Calculations on TiSiO4 (titanium orthosilicate) in Cmmm, No. 65 (under uniaxial strain of +4.5% in the [001] direction) with GGA-PBEsol (remark: without LO-TO splitting) yield a highest zone-center phonon of 839 cm⁻¹.
Calculations on rhombohedral germanium(II) telluride with LDA (remark: without LO-TO splitting) yield a highest zone-center phonon of 125 cm⁻¹. In the lab, it shows a highest zone-centre phonon of 127 cm⁻¹ (rhombohedral ferroelectric, Raman scattering).